Computed values

Within PBEsol, SrMnCO2 (Pmmm) (-1% axial strain in the [100] direction) is found to have a density of electronic states g(E) within roughly 0.4 eV on either side of the Fermi level of 0.396 states/eV per atom, a largest local magnetic moment (spin contribution) of 1.778 Bohr magnetons, an E_strained − E_unstrained of 1.218 meV per atom and a uniaxial tensile stress (negative in compression) of -3.260 GPa.
Within HSE06, a 2D slab of CdSb2SnS6 is found to have a CBM depth below vacuum of 4.46 eV.
MnFe3B4 (Pm) (+2% equibiaxial strain in (001)) was studied in LDA, where its magnetic moment equals 0.63 μB/atom.
ScYO3 (P63/mmc) (at 6 GPa) was studied in PBE (remark: doubtful), where its orientationally averaged effective hole mass (harmonic average) equals 2.215 m_e.
ZrVN2 (P-6m2) was studied in PBEsol, where its ρ equals 7.054 g cm⁻³, its mean distance to the closest neighbouring atom equals 2.126 angstrom, its unit cell dimension a equals 2.949 angstrom, its lattice parameter c equals 5.317 angstrom and its mean distance d_avg of the 6 nearest atoms from the V site equals 2.090 angstrom.
Within PBE, CaGa2As2 (R-3m) (+2% strain along the [11-20] axis, no transverse cell relaxation) is found to have a lowest zone-center optical phonon frequency (negative if imaginary) of 68.59 cm⁻¹.
Fe3Ni2Co3Ga2 (P4mm) was studied in PBE, where its E_f equals -0.15 eV per atom.
Ca2Ge (P63/mmc) (at 4 GPa) was studied in PET-MAD-S 1.6 (machine-learned potential), where its cell volume per atom equals 24.2 Å^3/atom. In experiments on Ca2Ge (P63mc) at ambient pressure, the volume is 31.39 Å³/atom (diffraction).